| Formula | Symmetry | System | Method | Remark | Calculated minimum direct band gap [eV] | experimental value |
|---|---|---|---|---|---|---|
| anatase titania | No. 141 | -3% biaxial strain in the (100) plane | DFT (r2SCAN) | - | 2.910 | unstrained TiO2 (anatase, I41/amd): smallest direct gap = 3.5 eV |
| monoclinic GeSi3 | No. 11 | at 4.5 GPa | HSE03 | - | 0.623 | - |
| Li2BiNbO6 | R3 | - | PBE0 | - | 3.797 | - |
| rhombohedral calcium titanium oxide | No. 160 | - | hybrid DFT (HSE06) | - | 4.592 | CaTiO3 (orthorhombic perovskite, Pnma): smallest direct gap = 3.5 eV (Gamma-Gamma, approximate) |
| hexagonal Ge3Si | No. 187 | - | DFT-LDA | - | 0.229 | - |
| cubic rubidium fluoride | No. 225 | +2% uniaxial strain along [110], other dimensions held | GW (G0W0@PBE) | - | 9.421 | unstrained RbF (Fm-3m): band gap = 10.3 eV |
| ScNbO4 | P-4m2 | - | DFT (r2SCAN) | - | 2.586 | ScNbO4 (monoclinic wolframite-type, P2/c): band gap = 4.8 eV (powder, UV-vis diffuse reflectance) |
| rhombohedral LiBiTiSnO6 | No. 146 | +0.75% uniaxial strain along [11-20] | HSEsol | - | 3.607 | - |
| hexagonal WMoTe4 | No. 187 | +3% biaxial strain in the (0001) plane, other dimensions held | rev-vdW-DF2 | - | 0.718 | - |
| BaPbZr2O6 | P4/mmm | +0.8% uniaxial strain along [001] | HSE06@PBE | - | 4.794 | - |
| o-hafnium dioxide | No. 29 | -2.4% uniaxial strain along [010], other dimensions held | DFT (PBEsol) | - | 4.549 | unstrained HfO2 (monoclinic, P21/c): smallest direct gap = 5.61 eV (powder, 300 K, diffuse reflectance) |
| orthorhombic Ga2AlSb3 | No. 44 | -3% uniaxial strain along [100], other dimensions held | HSE06@PBE | doubtful: the k-mesh, or the interpolation on it, may be too coarse | 1.278 | - |